DFT results

At the DFT-LDA level, orthorhombic PdIrHf2Si2 in #26 ((1+1) SL) (remark: doubtful: it includes the strain energy of another functional's geometry) shows a formation energy of -1.08 eV/atom.

According to SevenNet-0 (machine-learned potential), orthorhombic PtIrW2 in #25 ((1+1) SL) has a formation energy of -0.38 eV/atom.

At the r2SCAN-L level, tetragonal MnW2Ti in #129 (remark: doubtful: it includes the strain energy of another functional's geometry) shows a formation energy of -0.09 eV/atom.

According to r2SCAN meta-GGA, hexagonal YGe2 in #191 has a formation energy of -0.53 eV/atom.

According to HSE06 hybrid DFT, lautite (CuAsS) (remark: doubtful: it includes the strain energy of another functional's geometry) has a formation energy of -0.26 eV/atom. In the lab, it shows a formation enthalpy of -64.11 kJ/mol (298 K, EMF with Cu+ solid electrolyte).

According to r2SCAN+rVV10, hexagonal CdSnTe2 in #186 has a formation energy of -0.23 eV/atom.

According to PET-MAD-S 1.6 (machine-learned potential), Cs2Cu2SSe in Amm2 has a formation energy of -0.89 eV/atom.

At the PET-OMat-S (machine-learned potential) level, cubic Cr2P in #225 shows a formation energy of -0.13 eV/atom.